Simulation summary

Q: What does DFT (r2SCAN) give for SrY2Ge2 (space group P4/mbm)?
A: The field gradient Vzz (Y) is 2.92 ×10²¹ V/m², the field gradient's asymmetry (Y) is 0.41, the field gradient Vzz (Sr) is 1.68 ×10²¹ V/m², the field gradient's asymmetry (Sr) is 0.00, the quadrupole coupling size (Sr) is 12.4 MHz and the highest NQR line (Sr) is 2.07 MHz.

Task: estimate the r2SCAN+rVV10 result for RbAgYBr5 (space group C2/c, #15).
Answer: field gradient Vzz (Rb) -3.46 ×10²¹ V/m², field gradient's asymmetry (Rb) 0.82, quadrupole coupling size (Rb) 11.2 MHz, highest NQR line (Rb) 6.18 MHz, field gradient Vzz (Ag) -3.55 ×10²¹ V/m² and field gradient's asymmetry (Ag) 0.87

Q: What does DFT (r2SCAN) give for BaAuZn3 (space group I4mm, #107)?
A: The field gradient Vzz (Ba) is 2.07 ×10²¹ V/m², the field gradient's asymmetry (Ba) is 0.00, the quadrupole coupling size (Ba) is 11.8 MHz and the highest NQR line (Ba) is 5.90 MHz.

Q: What does r2SCAN+U give for LiCeO2 (space group P21/c)?
A: The field gradient Vzz (Li) is -0.106 ×10²¹ V/m², the field gradient's asymmetry (Li) is 0.89, the quadrupole coupling size (Li) is 0.103 MHz and the highest NQR line (Li) is 0.058 MHz.

Task: estimate the DFT (r2SCAN) result for MgF2 (space group Imma, #74).
Answer: field gradient Vzz (Mg) -0.74 ×10²¹ V/m², field gradient's asymmetry (Mg) 0.25, quadrupole coupling size (Mg) 3.56 MHz and highest NQR line (Mg) 1.05 MHz
When MgF2 (P42/mnm) is measured, the field gradient asymmetry is 0.32 (for Mg, at the Mg site, by nuclear magnetic resonance, on a powder) and the quadrupole coupling is 3.51 MHz (for Mg, for ²⁵Mg, by nuclear magnetic resonance, on a powder).

Task: estimate the DFT (r2SCAN) result for Hf2V3Ga (space group R-3m, #166).
Answer: field gradient Vzz (Hf) -12.1 ×10²¹ V/m², field gradient's asymmetry (Hf) 0.05, quadrupole coupling size (Hf) 988 MHz, highest NQR line (Hf) 212 MHz, field gradient Vzz (V) 1.98 ×10²¹ V/m² and field gradient's asymmetry (V) 0.44

Q: What does r2SCAN+rVV10 give for Cs2AgLuBr6 (space group Fm-3m)?
A: The field gradient Vzz (Cs) is 0.00 ×10²¹ V/m², the field gradient Vzz (Ag) is 0.00 ×10²¹ V/m², the field gradient Vzz (Lu) is 0.00 ×10²¹ V/m², the field gradient Vzz (Br) is 15.0 ×10²¹ V/m², the field gradient's asymmetry (Br) is 0.00 and the quadrupole coupling size (Br) is 112 MHz.

Task: estimate the DFT (r2SCAN) result for AgCuSbS4 (space group Imma, #74).
Answer: field gradient Vzz (Sb) -2.10 ×10²¹ V/m², field gradient's asymmetry (Sb) 0.78, quadrupole coupling size (Sb) 27.6 MHz and highest NQR line (Sb) 7.56 MHz

Task: estimate the DFT (r2SCAN) result for LaMgAg4Zn2 (space group R-3m).
Answer: field gradient Vzz (La) -3.83 ×10²¹ V/m², field gradient's asymmetry (La) 0.00, quadrupole coupling size (La) 19.1 MHz, highest NQR line (La) 4.09 MHz, field gradient Vzz (Mg) 0.21 ×10²¹ V/m² and field gradient's asymmetry (Mg) 0.00

Q: What does DFT (r2SCAN) give for Ag2CuTe2S6 (space group C2/m, #12)?
A: The field gradient Vzz (Te) is 2.14 ×10²¹ V/m² and the field gradient's asymmetry (Te) is 0.12.

Q: What does r2SCAN+rVV10 give for PbVO3Cl (space group Pnma)?
A: The field gradient Vzz (Cl) is -3.81 ×10²¹ V/m², the field gradient's asymmetry (Cl) is 0.74, the quadrupole coupling size (Cl) is 7.52 MHz and the highest NQR line (Cl) is 4.09 MHz.

Task: estimate the DFT (r2SCAN) result for Li2Ti2RhIrGa2 (space group P-4m2).
Answer: field gradient Vzz (Ti) -0.92 ×10²¹ V/m², field gradient's asymmetry (Ti) 0.98, quadrupole coupling size (Ti) 5.48 MHz, highest NQR line (Ti) 1.05 MHz, field gradient Vzz (Rh) 0.18 ×10²¹ V/m² and field gradient's asymmetry (Rh) 0.00